Simulation summary

At the DFT-PBE level, sodium tetrathioarsenate in P$\bar{4}$2$_{1}$c, No. 114 (+2.4% biaxial strain in the (100) plane, other dimensions held) shows a calculated smallest direct gap of 1.559 eV.

At the DFT-PBEsol level, ordered SnZr$_{0.5}$Ti$_{0.5}$O$_{3}$ in I4mm, No. 107 (remark: doubtful) shows a mean electron effective mass of 0.32 m_e.

According to DFT-PBEsol, Ni$_{3}$PtGe$_{4}$ in Pm, No. 6 has a density of states within about 0.2 eV of the Fermi level of 0.356 states/eV per atom.

According to PET-OMAD-S (machine-learned potential), AgMo in Cmmm, No. 65 has a volume of 15.7 Å³/atom.

At the SevenNet-l3i5 (machine-learned potential) level, AlCsSiO$_{4}$ in Pnc2, No. 30 shows a volume of 17.1 Å³/atom. As measured, AlCsSiO4 (Pna21) has a volume of 16.22 Å³/atom (diffraction).

At the HSE06@PBE level, bulk Janus 3R-MoSSe (+2% uniaxial strain along [11-20], other dimensions held) shows a calculated band gap of 1.10 eV. Measurements on MoSSe (Janus 1H monolayer, P3m1) find an optical gap of 1.75 eV (monolayer, 77 K, photoluminescence).

At the PET-OMat-S (machine-learned potential) level, W3NbSi8 in C2/m shows a lowest optical phonon at the zone centre (negative if imaginary) of 140.8 cm⁻¹.

At the DFT-HSE06 level, h-barium metatitanate (+2% uniaxial strain along [0001]) shows a calculated smallest direct gap of 3.325 eV. As measured, unstrained BaTiO3 (tetragonal, P4mm) has a smallest direct gap of 3.13 eV (single crystal, 298 K, from k^2 extrapolation, optical absorption edge).